Computed values

At the hybrid DFT (HSE06) level, rhombohedral Pb₂SSe (R3̄m) shows a theoretical band gap of 0.7 eV. In experiments on PbS0.5Se0.5 (alloy, Fm-3m), the band gap is 0.33 eV (300 K).
At the DFT-PBE level, the (100) surface of TaNbC2 (C2/m) (6.3 Å film) shows a theoretical band gap of 0.0 eV.
According to DFT-PBEsol, the (010) surface of Cu2InAlO4 (C2/m) (4.6 Å film) has a theoretical band gap of 0.4 eV.
According to RPBE+D3, the (112̄0) trigonal MgCdSSe surface (P3m1) (t_film = 8.3 Å) has a theoretical band gap of 2.3 eV.
At the DFT-PBEsol level, tetragonal YSi₂TaO₈ (I4̄) shows a theoretical band gap of 3.4 eV.
At the HSE06@PBE level, monoclinic Ga₂Se₃ shows a theoretical band gap of 1.8 eV. Experimentally, it has a band gap of 1.98 eV (β, 300 K, indirect, optical absorption).
According to DFT-PBE, a nanosheet of monoclinic BiGaTa₂Se₈ (P2) (layer number N = 1) has a theoretical band gap of 0.4 eV.
According to DFT (LDA), the (100) tetragonal KLaTi₂O₆ surface (I4̄2m) (t_film = 8.2 Å) has a theoretical band gap of 2.3 eV.
According to PBE+D3(BJ), the (100) tetragonal SrAl₄ surface (I4/mmm) (t_film = 8.9 Å) has a theoretical band gap of 0.0 eV.
According to rev-vdW-DF2, Si2CGe (I-42d) has a theoretical band gap of 0.6 eV.
According to TPSS, BAl2As2Sb (Imm2) has a theoretical band gap of 0.9 eV.
At the DFT-PBE level, the (100) orthorhombic PdAg₃ surface (Pnnm) (t_film = 7.5 Å) shows a theoretical band gap of 0.0 eV.